Computed values

Task: estimate the r2SCAN result for AgAsSe₂ (R3̄m, rhombohedral) (remark: doubtful: the gap is so narrow that the bands may be crossed or inverted).
Answer: calculated band gap 0.11 eV
Measurements on AgAsSe2 (rocksalt (B1), Fm-3m) find a band gap of 0.9 eV.

Q: What does PET-OMat-S (machine-learned potential) give for the Ru-Co-Al compound RuCoAl₂ (P4/mmm, tetragonal) (remark: without LO-TO splitting)?
A: The highest-frequency Γ mode without LO–TO splitting is 365 1/cm.

Q: What does r2SCAN+D4 give for Mg4SSeTe2 (P1) (remark: doubtful: it includes the strain energy of another functional's geometry)?
A: The E_form is -1.29 eV per atom.

Q: What does PBEsol give for the titanium oxide TiO₂ (Pbcn, orthorhombic) (on the lattice of SnO2)?
A: The lowest zone-center optical phonon frequency (negative if imaginary) is -204.1 1/cm, the average high-frequency dielectric constant is 7.354 and the directionally averaged long-wavelength refractive index is 2.712.
As measured, unstrained TiO2 (phase not stated) has a refractive index of 2.7 (in the visible). As measured, unstrained TiO2 (rutile, P42/mnm) has an electronic permittivity of 7.37 (weighted mean over directions).

Q: What does PBE give for the lead titanium tin oxide Pb₂TiSnO₆ (P4/mmm, tetragonal)?
A: The cell volume per atom is 13.3 Å³/atom.

Task: estimate the PET-OMat-S (machine-learned potential) result for the manganese chromium titanium oxide MnCr₂TiO₆ (R3, rhombohedral).
Answer: elastic modulus C44 82.71 GPa, ν_VRH 0.292, longitudinal wave speed cL in a polycrystal 7.815 km/s, vt (polycrystal) 4.234 km/s and Debye temperature from elastic constants 637.8 K

Q: What does HSE06 give for the potassium lithium oxide K₃LiO₂ (Pn3̄m, cubic) (at 16 GPa)?
A: The calculated band gap is 3.78 eV.

Task: estimate the PBE result for the yttrium aluminum gallium nitride YAlGa₄N₆ (Cm, monoclinic).
Answer: E_form -0.75 eV per atom

Task: estimate the PBE result for Cs2AgYCl6 (Fm-3m).
Answer: volumetric mass density 3.521 g/cm^3, ⟨dNN⟩ 2.894 Å, unit-cell edge length a 10.84 Å and ⟨dNN⟩ (Ag site, 6-fold coordination) 2.778 Å
When it is measured, a = 10.693 Å (elpasolite (cubic K2NaAlF6 type), powder X-ray diffraction).

Task: estimate the PBEsol result for In4AlP5 (Cm) (-1.5% uniaxial strain along [010]).
Answer: distance from phosphorus to the furthest atom in its first coordination sphere 2.554 Å and mean lateral strain ε_lat 0.419 %

Task: estimate the PBE result for Al₃SbAs₂ (P3m1, trigonal) (+6.75% shear strain between [11-20] and [1-100]).
Answer: calculated band gap 0.25 eV

Task: estimate the PBEsol result for Zr₂GeSiO₈ (P3, trigonal) (-0.75% uniaxial strain along [11-20]).
Answer: mean lateral strain ε_lat 0.218 %

Q: What does MACE-MPA-0 (machine-learned potential) give for the strontium barium niobium oxide SrBaNb₂O₆ (P4/mmm, tetragonal)?
A: The elastic modulus C44 is 53.99 GPa.

Q: What does PBEsol give for Si₂CGe (P3m1, trigonal)?
A: The cell volume per atom is 15.1 Å³/atom.

Q: What does PBE give for NaAgO (I4/mmm) (-1% uniaxial strain along [001])?
A: The lowest zone-center optical phonon frequency (negative if imaginary) is 56.22 1/cm, the average high-frequency dielectric constant is 4.481 and the directionally averaged long-wavelength refractive index is 2.117.

Task: estimate the PBE result for Pt2GeSi (P21/m) (+3.38% shear strain between [010] and [001]).
Answer: calculated band gap 0.00 eV

Task: estimate the r2SCAN result for Rb₂FBr (P4/mbm, tetragonal) (+1% uniaxial strain along [100], other dimensions held).
Answer: effective mass of electrons 0.42 mₑ

Q: What does r2SCAN give for LiNbO3-type NiPbO₃?
A: The net spin moment is 0.00 μ_B/atom.

Q: What does PBEsol give for zinc-blende HgTe?
A: The incompressibility is 42 GPa.
Experimentally, it has a bulk modulus of 47.5 GPa (zincblende, low-temperature limit).

Task: estimate the PET-OMat-S (machine-learned potential) result for SrCaFeTaO₆ (F4̄3m, cubic).
Answer: cell volume per atom 12.3 Å³/atom

Q: What does SevenNet-0 (machine-learned potential) give for the copper gallium oxide CuGaO₂ (P3m1, trigonal)?
A: The incompressibility is 112 GPa.
Experimentally, CuGaO2 (delafossite, R-3m) has a bulk modulus of 202 GPa (powder).

Q: What does r2SCAN give for the Ti-Fe compound Ti₃Fe₅ (Im3̄m, cubic) (remark: doubtful: it includes the strain energy of another functional's geometry)?
A: The E_form is -0.13 eV per atom.

Q: What does SevenNet-l3i5 (machine-learned potential) give for Ru₅GeSi₄ (R3̄m, rhombohedral)?
A: The elastic modulus C44 is 58.70 GPa, the ν_VRH is 0.400, the longitudinal wave speed cL in a polycrystal is 6.198 km/s, the vt (polycrystal) is 2.528 km/s and the Debye temperature from elastic constants is 362.6 K.

Task: estimate the LDA result for Ge₃Si (P3m1, trigonal) (remark: without LO-TO splitting).
Answer: highest-frequency Γ mode without LO–TO splitting 408 1/cm

Task: estimate the PBEsol result for the zirconium platinum nickel germanide ZrPt₂NiGe₄ (Pm, monoclinic).
Answer: electronic DOS in a window of about ±0.2 eV centered on the Fermi energy 0.505 states/eV per atom

Task: estimate the PBE result for GeSiO₄ (I4̄, tetragonal) (-3% uniaxial strain along [100], other dimensions held).
Answer: ⟨dNN⟩ 1.655 Å, shortest Ge nearest-neighbour distance 1.753 Å and distance from germanium to the furthest atom in its first coordination sphere 1.757 Å

Task: estimate the GW (G0W0@PBE) result for the hafnium oxide HfO₂ (P4₂/nmc, tetragonal) (at 5 GPa).
Answer: calculated band gap 6.13 eV
As measured, HfO2 (phase not stated) at ambient pressure has a band gap of 5.5 eV (bulk).

Task: estimate the PBEsol result for cubic Cs3AlF6 (Fm-3m) (-1% uniaxial strain along [111]).
Answer: strain energy Es 0.125 meV atom⁻¹ and σ_uniaxial (tensile > 0) -0.146 GPa

Q: What does PET-OMat-S (machine-learned potential) give for the tin zinc selenide SnZn₃Se₄ (P4/mmm, tetragonal)?
A: The E_form is -0.37 eV per atom.

Task: estimate the PBE+D3(BJ) result for the tin magnesium oxide SnMgO₂ (P4mm, tetragonal).
Answer: E_form -1.78 eV per atom

Task: estimate the SCAN result for the indium aluminum phosphide In₅AlP₆ (P4̄m2, tetragonal) (at 1.5 GPa).
Answer: effective mass of electrons 0.12 mₑ

Task: estimate the LAK result for the barium gallium tantalum oxide Ba₂GaTaO₆ (Fm3̄m, cubic).
Answer: cell volume per atom 13.5 Å³/atom